Computed values

DFT-HSE06 run on CaCeN₃Ti in C2/c, #15 finished: calculated smallest direct gap = 1.96 eV, calculated band gap in the presence of spin-orbit coupling = 1.92 eV
DFT-r2SCAN run on Al₁₀Gd₁₂Mg₃O₄₈Si₆ in P1, #1 (remark: the magnetic order is undecided) finished: magnetization M = 0.00 Bohr magnetons per atom
r2SCAN+rVV10 run on Sn5O8 in P21/c finished: magnetization M = 0.00 Bohr magnetons per atom
r2SCAN+U run on Mg₃NiO₄ in Cm, #8 finished: bulk modulus = 130 GPa
DFT-HSE06 run on GaS in Pnnm, #58 finished: calculated band gap = 2.65 eV; vs measured: GaS (P63/mmc): band gap 2.5 eV
DFT-r2SCAN run on IrScZn in Cmcm, #63 finished: volume = 16.7 Å³ per atom
r2SCAN+rVV10 run on Cl₆MgZn₂ in Pmmn, #59, (001) surface plane finished: ionization energy = 8.15 eV
DFT-r2SCAN run on CsTa16C8P4S8 in P-6m2 finished: magnetization M = 0.00 Bohr magnetons per atom
RPBE run on Ge₆Os₇Zr₄ in Im3̄m, #229, (111) surface plane finished: RPBE molecular adsorption energy of N₂ = -0.84 eV
r2SCAN+rVV10 run on Cd₄Mg₁₀SnTe₁₆ in Pma2, #28 finished: E_form = -0.80 eV per atom
DFT-r2SCAN run on BaIn₂O₄ in Pnma, #62 finished: G-modulus = 63 GPa, E-modulus = 165 GPa
DFT-r2SCAN run on HP₃₁Si₈Sn₈Zn₁₆ in P1, #1 finished: G-modulus = 44 GPa, E-modulus = 111 GPa
DFT-r2SCAN run on In₂Pt₂Sc in Pmmn, #59, (010) surface plane finished: workfunction = 4.01 eV
DFT-r2SCAN run on Be₂Lu₂O₇Si in P4̄2₁m, #113 finished: volume = 10.2 Å³ per atom
PBEsol ΔSCF, scaled to measurement run on BCaO₄Sc in Pnma, #62 finished: est. first 4f-to-5d transition energy of Ce(III) in absorption = 3.48 eV
r2SCAN+rVV10 run on I₆In₆Pb₁₁SnTe₁₂ in Cm, #8 finished: E_form = -0.44 eV per atom